First-principles data

## marcasite FeTe<sub>2</sub> (space group Pnnm)
GGA-PBEsol results
average volume per atom: 20.4 Å³ per atom
experiment: volume 21.44 Å³/atom (diffraction)

## orthorhombic intermetallic Li<sub>2</sub>ScTa (space group Pmm2)
LDA results
average volume per atom: 17.8 Å³ per atom